DFT results

| crystal | space group | system | theory | remark | result | measured |
|---|---|---|---|---|---|---|
| HfRuIrGa | F-43m | - | PBEsol+SOC | - | mean density of states in a window of roughly ±0.2 eV centred on EF 0.095 states/eV per atom | - |
| MnSi | Pm-3m | - | GGA-PBEsol | - | mean density of states in a window of roughly ±0.2 eV centred on EF 0.945 states/eV per atom; Fermi velocity averaged over the Fermi surface 4.108 10⁵ m/s; Hill-averaged shear modulus GH 121.0 GPa; VRH-averaged elastic modulus E 312.3 GPa; stiffness matrix element C11 377.2 GPa; stiffness matrix element C12 183.4 GPa | - |
| HfZrZnGa | I-4m2 | - | WC | - | mean density of states in a window of roughly ±0.2 eV centred on EF 0.718 states/eV per atom; Fermi velocity averaged over the Fermi surface 3.870 10⁵ m/s | - |
| YNiHgGe2 | I-4m2 | +2.25% biaxial strain in the (001) plane, other dimensions held | HISS | - | mean density of states in a window of roughly ±0.2 eV centred on EF 0.184 states/eV per atom; strain energy 12.88 meV per atom; average in-plane normal stress (+ tensile, − compressive) 4.650 GPa | - |
| Co2RhAl3 | Cmmm | on the lattice of Ru2RhAl3 | r2SCAN+rVV10 | - | mean density of states in a window of roughly ±0.2 eV centred on EF 0.457 states/eV per atom | - |
| Ru2Cu | I4/mmm | - | r2SCAN+rVV10 | - | mean density of states in a window of roughly ±0.2 eV centred on EF 0.694 states/eV per atom; Fermi velocity averaged over the Fermi surface 5.255 10⁵ m/s; directionally averaged bare plasma frequency 6.574 eV; basal-plane Drude plasma energy ħω_p 7.206 eV; c-axis Drude plasma frequency 5.081 eV; directionally averaged resistivity–mean free path product 6.860 10⁻¹⁶ Ω m² | - |
| fcc Ir | Fm-3m | +1.6% biaxial strain in the (111) plane, other dimensions held | vdW-DF2 | - | mean density of states in a window of roughly ±0.2 eV centred on EF 1.231 states/eV per atom; Fermi velocity averaged over the Fermi surface 6.293 10⁵ m/s; directionally averaged bare plasma frequency 9.309 eV; basal-plane Drude plasma energy ħω_p 9.325 eV; c-axis Drude plasma frequency 9.278 eV; directionally averaged resistivity–mean free path product 3.995 10⁻¹⁶ Ω m² | Ir (Fm-3m): product of resistivity and mean free path = 3.8 10⁻¹⁶ Ω m² (film, 295 K, by Fuchs' model, Fuchs-Sondheimer fit of resistivity against thickness) |
| FeNiF6 | R-3 | - | LAK | - | mean density of states in a window of roughly ±0.2 eV centred on EF 0.485 states/eV per atom; spin polarization around the Fermi energy 100 %; largest local spin magnetic moment μ_spin 4.005 μB | - |
| Nb2Ni2GeSi | P4mm | - | HSE06 hybrid DFT | - | mean density of states in a window of roughly ±0.2 eV centred on EF 0.626 states/eV per atom | - |
| YHfGa6 | P4/mmm | - | DFT-LDA | doubtful | mean density of states in a window of roughly ±0.2 eV centred on EF 0.257 states/eV per atom | - |
| SrPdCd4 | F-43m | - | WC | - | mean density of states in a window of roughly ±0.2 eV centred on EF 0.091 states/eV per atom | - |
| ZrTi2PtO | I4/mcm | - | DFT-LDA | - | mean density of states in a window of roughly ±0.2 eV centred on EF 0.779 states/eV per atom | - |
| Y2PdAg | P4/mmm | -2% biaxial strain in the (110) plane | GGA-PBEsol | doubtful | mean density of states in a window of roughly ±0.2 eV centred on EF 0.778 states/eV per atom; Fermi velocity averaged over the Fermi surface 4.673 10⁵ m/s | - |
| Ti2ReB2 | P4/mbm | - | GGA-PBEsol | - | mean density of states in a window of roughly ±0.2 eV centred on EF 0.250 states/eV per atom | - |
| NbNiSn | P6_3/mmc | - | N12-SX | - | mean density of states in a window of roughly ±0.2 eV centred on EF 0.347 states/eV per atom | - |
| YAg | Cmcm | - | HSE06 hybrid DFT | - | mean density of states in a window of roughly ±0.2 eV centred on EF 0.661 states/eV per atom; Fermi velocity averaged over the Fermi surface 3.732 10⁵ m/s; Hill-averaged shear modulus GH 14.01 GPa; VRH-averaged elastic modulus E 39.05 GPa; Poisson's ratio (Voigt–Reuss–Hill average) 0.394; longitudinal acoustic velocity (polycrystalline average) 3.492 km/s | - |
| CaPd2PSb | I4mm | - | DFT-LDA | - | mean density of states in a window of roughly ±0.2 eV centred on EF 0.383 states/eV per atom | - |
| Fe6ZnGe | P4/mmm | -0.8% equibiaxial strain in (001) | OFR2 | - | mean density of states in a window of roughly ±0.2 eV centred on EF 0.441 states/eV per atom; spin polarization around the Fermi energy -45.13 %; largest local spin magnetic moment μ_spin 2.505 μB | - |
| Pd5Ge2Si3 | P4/mmm | - | DFT-LDA | - | mean density of states in a window of roughly ±0.2 eV centred on EF 0.425 states/eV per atom | - |
| Sn3Si4C3 | R3m | +3% equibiaxial strain in (0001) | mBEEF | doubtful | mean density of states in a window of roughly ±0.2 eV centred on EF 0.064 states/eV per atom | - |
| Mo2SnC | P-6m2 | with the lattice vectors of Mo2GaC | BLYP | - | mean density of states in a window of roughly ±0.2 eV centred on EF 0.811 states/eV per atom; Fermi velocity averaged over the Fermi surface 4.198 10⁵ m/s | - |
| CoSnO2 | P63/mmc | - | GGA-PBEsol | - | mean density of states in a window of roughly ±0.2 eV centred on EF 0.231 states/eV per atom; Hill-averaged shear modulus GH 60.42 GPa; VRH-averaged elastic modulus E 161.3 GPa; stiffness matrix element C11 287.9 GPa; stiffness matrix element C12 123.1 GPa; stiffness matrix element C13 82.06 GPa | - |
| Y3Ge2 | R-3m | - | optB88-vdW | - | mean density of states in a window of roughly ±0.2 eV centred on EF 1.368 states/eV per atom | - |
| Si5Ge3Sn2 | R3m | at a pressure of 4 GPa | r2SCAN meta-GGA | - | mean density of states in a window of roughly ±0.2 eV centred on EF 0.061 states/eV per atom | - |